## Ag₅Pb₂O₆ (P3̄1m)
DFT (r2SCAN) results
lattice parameter along the a axis: 5.956 Å
lattice constant c: 6.469 Å
experimental value: a = 5.932, c = 6.41 Å (hexagonal layered, Kagome silver layers, powder, diffraction)

## U₂Fe₂Sn(100) slab (P4/mbm), 10.8 Å film
HISS results
average DOS within approximately ±0.2 eV of the Fermi level: 0.597 states/eV per atom

## In6PSb5 (C2/m)
SG4 results
calculated bandgap: 0.00 eV

## LaCu₂F₆(110) slab (C2/m), 11.1 Å film
r2SCAN+D4 results
work function: 4.70 eV